Simulation summary

In experiments on unstrained TiO2 (anatase, I41/amd), the smallest direct gap is 3.5 eV. We ran GFN1-xTB (tight binding) on trigonal titanium dioxide (space group #152) (-1.5% [0001] uniaxial strain) and found that its calculated smallest direct gap is 3.216 eV. When orthorhombic Ga₂In₂P₃As (space group #25) is calculated with revPBE+D3(BJ), the calculated smallest direct gap is 0.786 eV. We ran HSE06 on trigonal HgCdSSe (space group #156) (+1.6% strain along [0001], no Poisson relaxation) and found that its calculated smallest direct gap is 0.466 eV. We ran HSE06@PBE on MgGeO2 (space group Cmc21) and found that its calculated smallest direct gap is 3.412 eV. Experimentally, unstrained SnBaS2 (monoclinic, P21/c) has a band gap of 2.4 eV. We ran HSE06@PBE on monoclinic SnBaS₂ (space group #14) (biaxially strained by +3% in the (010) plane) and found that its calculated smallest direct gap is 2.488 eV. When SiO2 (P42/mnm) is measured, the optical gap is 8.75 eV (single crystal, 290 K, optical absorption threshold). We ran GW (G₀W₀@PBEsol) on quartz (silica) (space group #152) and found that its calculated smallest direct gap is 8.944 eV. When cubic perovskite calcium hafnate is calculated with GW (G₀W₀@PBE), the calculated smallest direct gap is 5.545 eV. When In4P3As (space group Cm) is calculated with HSE06, the calculated smallest direct gap is 0.903 eV. We ran PBEsol on orthorhombic NbTaLi₂O₆ (space group #25) (+2.4% [010]/[001] shear strain) and found that its calculated smallest direct gap is 1.979 eV. We ran LAK on a 2D slab of molybdenum disulfide (+2% in-plane biaxial strain) and found that its calculated smallest direct gap is 1.503 eV. We ran LDA on a 2D slab of SnSiCS and found that its calculated smallest direct gap is 1.092 eV. We ran LDA on trigonal Mo₂SSe₂Te (space group #156) and found that its calculated smallest direct gap is 0.886 eV. When Cd2HgZnS4 (space group P3m1) (on the lattice of Cd2HgZnSe4) is calculated with r²SCAN+rVV10, the calculated smallest direct gap is 0.683 eV. We ran HSE06 on K2NiF4-type barium orthoplumbate and found that its calculated smallest direct gap is 2.737 eV. When tetragonal Zn₃HgS₄ (space group #115) (biaxially strained by -1.2% in the (001) plane) is calculated with PBE, the calculated smallest direct gap is 1.199 eV. When Janus SnSSe (space group P3m1) is calculated with PBE0@PBE, the calculated smallest direct gap is 2.623 eV. When rhombohedral InScN₂ (space group #166) is calculated with LDA, the calculated smallest direct gap is 2.814 eV. We ran HSE06@PBE on monoclinic GeCN₂O (space group #4) (+0.75% [100]/[010] shear strain) and found that its calculated smallest direct gap is 5.759 eV. When cubic Ag₃NaS₂ (space group #227) is calculated with PBE, the calculated smallest direct gap is 1.245 eV. When trigonal WZrCs₂Cl₆ (space group #164) is calculated with HSE06@PBE, the calculated smallest direct gap is 0.976 eV. When hexagonal GaInS₂ (space group #187) is calculated with GW (G₀W₀@PBE), the calculated smallest direct gap is 1.879 eV. As measured, unstrained AlF3 (R-3c) has a band gap of 11.0 eV (approximate value). We ran r2SCAN on ReO3-type aluminum fluoride (biaxially strained by +1.5% in the (111) plane) and found that its calculated smallest direct gap is 9.202 eV. When triclinic NiY₆I₁₀ (space group #2) (-0.75% [001] uniaxial strain) is calculated with LDA, the calculated smallest direct gap is 0.411 eV. When trigonal ZrSi₃O₈ (space group #156) is calculated with HSE06, the calculated smallest direct gap is 6.063 eV. We ran PBEsol on orthorhombic Ti₃SrBa₂O₉ (space group #65) (+2.4% strain along [100], no Poisson relaxation) and found that its calculated smallest direct gap is 1.850 eV. When MgBrI (space group P3m1) is calculated with GW (G₀W₀@PBE), the calculated smallest direct gap is 4.863 eV. Experiment gives CdSnO3 (Pnma) an optical gap of 3.0 eV (at an unstated temperature). We ran HSE06@PBE on monoclinic cadmium metastannate (space group #8) and found that its calculated smallest direct gap is 1.845 eV. We ran r2SCAN on orthorhombic AlGaN₂ (space group #31) and found that its calculated smallest direct gap is 3.276 eV. We ran r2SCAN on trigonal ZnCdO₂ (space group #156) (cell parameters taken from MgZnO₂) and found that its calculated smallest direct gap is 0.398 eV. We ran PBE on AlSiGeNbO8 (space group I-4m2) and found that its calculated smallest direct gap is 3.793 eV. When rhombohedral ZnSnS₂ (space group #160) (+2.4% biaxial strain parallel to (0001), zero out-of-plane strain) is calculated with LDA, the calculated smallest direct gap is 0.848 eV. When Ge2SeTe (space group Cm) (+3.6% shear strain between [100] and [010]) is calculated with HSE06@PBE (remark: doubtful: a label or description may not fit the structure that was computed), the calculated smallest direct gap is 0.927 eV.